Simulation summary

[hybrid DFT (HSE06)] GdPdZn2Al in Imm2: aggregate compressional wave velocity V_P = 3.987 km s⁻¹, isotropic aggregate V_S = 1.797 km s⁻¹, elastic-constant Debye temperature T_D = 226.7 K
[AM05] TiNbCN in Pmma: near-Fermi-level density of states (DOS, window half-width ≈ 0.2 eV) = 0.344 states/eV per atom
[DFT (PBEsol)] Ag1 Ga1 S1 Te1 in I212121, no. 24 (remark: without LO-TO splitting): ω_max(Γ) = 314 1/cm
[DFT (r2SCAN)] Co1 Ni1 Sn2 in P-3m1, no. 164: ρλ perpendicular to the c-axis = 7.334 10⁻¹⁶ Ω m², ρλ figure of merit for c-axis transport = 14.16 10⁻¹⁶ Ω m²
[hybrid DFT (HSE06)] In1 La1 Se2 in R-3m, no. 166: calculated smallest valence-to-conduction band gap at the same k-point = 2.080 eV
[DFT (PBEsol)] scheelite-type ScVO4, +1.5% biaxial strain in the (001) plane: static ε_r = 25.5
[DFT (PBEsol)] Ge1 Ru5 in P2/m, no. 10, +1% uniaxial strain along [010] (remark: doubtful: it relaxed to a cell whose proportions differ from the given one's by over 8%): average volume per atom = 13.6 Å^3/atom
[DFT (r2SCAN)] Co1 Zn3 in I4/mmm, no. 139: calculated energy gap = 0.00 eV
[WC] Br6 Na2 Pb1 Sr1 in R3, no. 146: effective mass of electrons = 1.36 mₑ
[r2SCAN+SOC] Hf1 Ni1 P1 in P-6m2, no. 187: near-Fermi-level density of states (DOS, window half-width ≈ 0.2 eV) = 0.515 states/eV per atom, avg. Fermi velocity v_F = 4.379 10⁵ m/s
[HSE06+D3(BJ)] ordered ZrTe0.5Se0.5 in Imma, no. 74: E_form = -1.28 eV per atom
[DFT (r2SCAN)] Sc1 Se1 in P63mc, no. 186 (remark: doubtful: two programs disagree under PBEsol): ρλ figure of merit for c-axis transport = 8.532 10⁻¹⁶ Ω m²
[rSCAN] CuCNS in P63mc, +3.6% shear strain between [0001] and [1-100]: calculated smallest valence-to-conduction band gap at the same k-point = 2.675 eV [experimental value: CuCNS (rhombohedral beta-CuCNS, R3m): smallest direct gap 3.84 eV (film, UV-vis absorption)]
[PET-OMAD-S (machine-learned potential)] Hf1 O3 Sn1 in R3m, no. 160, -3% biaxial strain in the (0001) plane: average volume per atom = 13.7 Å^3/atom
[rVV10] Cl2 F2 Mn1 in P2/c, no. 13, at 4.5 GPa: softest optical mode frequency at q = 0 (negative if unstable) = 88.59 1/cm
[MACE-MPA-0 (machine-learned potential)] Mg1 Sc1 Sn2 in P4/mmm, no. 123: E_form = -0.41 eV per atom
[PET-OMat-S (machine-learned potential)] Ba1 Ga2 Pt1 in R-3m, no. 166: bulk elastic modulus = 56 GPa
[HISS] Cd2 Mg2 S1 Se3 in P3m1, no. 156: calculated energy gap = 2.71 eV
[DFT (r2SCAN)] Hf1 Pt1 Zn1 in P-62m, no. 189: density = 14.26 g/cc, average nearest-neighbor distance ⟨d_NN⟩ = 2.667 Å, lattice parameter a = 7.128 Å, unit-cell edge length c = 3.486 Å, mean bond length at the Hf site for 11-fold coordination = 2.920 Å
[PET-OMat-S (machine-learned potential)] Mo2 Ni1 Pt1 in P4/mmm, no. 123: bulk elastic modulus = 245 GPa
[r2SCAN+SOC] Cu3 Hf1 S4 in P-43m, no. 215: average volume per atom = 21.1 Å^3/atom
[optB86b-vdW] TiPtHg in P4/nmm, +2.4% shear strain between [100] and [001]: near-Fermi-level density of states (DOS, window half-width ≈ 0.2 eV) = 0.908 states/eV per atom
[r2SCAN+rVV10] Co1 Ni1 S2 in P-4m2, no. 115, +1.5% uniaxial strain along [100], other dimensions held: near-Fermi-level density of states (DOS, window half-width ≈ 0.4 eV) = 0.675 states/eV per atom, maximum zone-centre vibrational frequency of the computational cell = 340.8 1/cm, largest local magnetic moment (spin contribution) = 1.876 μB, energy difference ΔE with respect to the unstrained lattice = 1.711 meV atom⁻¹, uniaxial stress (tension positive) = 2.127 GPa
[DFT-LDA] Mg2HgZnTeSe3 in Pmm2: bulk elastic modulus = 53 GPa
[GFN1-xTB (tight binding)] beta1-Ni3Si, +2% uniaxial strain along [110], other dimensions held (remark: without LO-TO splitting): ω_max(Γ) = 154 1/cm
[DFT (r2SCAN)] Hg1 Ta8 in I4/mmm, no. 139: density = 16.68 g/cc, average nearest-neighbor distance ⟨d_NN⟩ = 2.843 Å, lattice parameter a = 9.745 Å, unit-cell edge length c = 3.455 Å, ⟨d_NN⟩ (Hg site, 14-fold coordination) = 3.086 Å
[MACE-MPA-0 (machine-learned potential)] ordered Pb2Ge1.5Si1.5 in Imm2, no. 44 (remark: without LO-TO splitting): ω_max(Γ) = 378 1/cm
[r2SCAN+D3(BJ)] In2 Sb2 Se1 Te5 in Pm, no. 6: E_form = -0.30 eV per atom
[TASK] Bi2 Cs1 F8 Rb1 in C2, no. 5 (remark: doubtful): effective mass of electrons = 1.29 mₑ
[DFT-LDA] Nb1 Pt1 Se4 in P2/m, no. 10 (remark: doubtful: it includes the strain energy of another functional's geometry): E_form = -0.45 eV per atom
[DFT (PBEsol)] Ga2 Se3 in I41md, no. 109, +2.4% biaxial strain in the (001) plane: static ε_r = 8.8
[LDA (VWN)] Co1 Ni2 Ru2 in C2/m, no. 12: net magnetization = 0.51 μB per atom